Formula  Space group  Case  Theory  Remark  Highest zone-center phonon frequency [cm⁻¹]  experimental value
C2N2Te4  P21/c, No. 14  -  PET-MAD-S 1.6+D3(BJ) (machine-learned potential)  without LO-TO splitting  2167  -
NbV7C8  P3m1, No. 156  -  PET-OMat-S (machine-learned potential)  without LO-TO splitting  783  -
monteponite (cadmium(II) oxide)  -  +2.25% uniaxial strain along [001], other dimensions held  DFT (LDA)  without LO-TO splitting  270  unstrained CdO (rocksalt, Fm-3m): highest zone-centre phonon = 262 cm⁻¹ (infrared measurements)
titanium monosilicide  Cmmm, No. 65  +1.5% uniaxial strain along [001], other dimensions held  MACE-MPA-0 (machine-learned potential)  without LO-TO splitting  353  -
TaTe3Se  Ama2, No. 40  -  hybrid DFT (HSE06)  without LO-TO splitting  203  -
PbAuF5  P-1  -  hybrid DFT (HSE06)  without LO-TO splitting  587  -
Ga4B4As6BiSb  Pm, No. 6  -  PET-OMAD-S (machine-learned potential)  without LO-TO splitting  643  -
C14H20MnN2S10  P-1, No. 2  -  HSE06+D3(BJ)  without LO-TO splitting  3247  -